Simulation summary

ordered Sn1.5Ge1.5N4 (Imm2, No. 44) by PBEsol -> computed minimum direct energy gap 0.493 eV
BiCuF4 (R-3m, No. 166), at a pressure of 2.5 GPa by PBE -> computed minimum direct energy gap 0.878 eV
CsMgF3 (Pm-3m) by GW (G0W0@PBE) -> computed minimum direct energy gap 10.22 eV
ordered Ge0.75Si0.25 (P-6m2, No. 187), uniaxial [0001] strain of +2% by LDA (remark: doubtful: the gap is so narrow that the bands may be crossed or inverted) -> computed minimum direct energy gap 0.602 eV
V2BiTaLi4O12 (R3, No. 146), +2.4% isotropic strain within the (0001) plane by r2SCANh -> computed minimum direct energy gap 2.674 eV
ScAl7N8 (Cm), +4.5% shear strain between [100] and [001] by LDA -> computed minimum direct energy gap 3.978 eV
HfGeSi2O8 (I-4m2, No. 119), -2% isotropic strain within the (001) plane by PBE -> computed minimum direct energy gap 1.838 eV
CdZn4S3Se2 (R3m) by HSE03 -> computed minimum direct energy gap 2.218 eV
Zn2SnSiO6 (R3), +2.4% biaxial strain in the (0001) plane by GW (G0W0@PBE) -> computed minimum direct energy gap 3.934 eV
InCdYO4 (R3m, No. 160) by HSE06 -> computed minimum direct energy gap 2.529 eV
Al2GaInN4 (P3m1, No. 156) by HSE06 -> computed minimum direct energy gap 2.315 eV
pyrochlore Nb2Ca2O7 by HSE06@PBE -> computed minimum direct energy gap 3.704 eV
BiSb3S2Te4 (R3m, No. 160), biaxially strained by +2.4% in the (001) plane, cell otherwise fixed by RPBE+D3(BJ) (remark: doubtful: the gap is so narrow that the bands may be crossed or inverted) -> computed minimum direct energy gap 0.139 eV
In4P3Sb (Amm2) by PBE+SOC (remark: doubtful: the gap is so narrow that the bands may be crossed or inverted) -> computed minimum direct energy gap 0.070 eV
HfSrO3 (Imma, No. 74), +3% isotropic strain within the (001) plane by HSE06@PBE -> computed minimum direct energy gap 5.751 eV; vs measured: HfSrO3 (Pnma): band gap 6.1 eV (film, spectroscopic ellipsometry)
SnMg2SiO6 (R3, No. 146), uniaxial [0001] strain of +3.6% by r²SCAN -> computed minimum direct energy gap 4.435 eV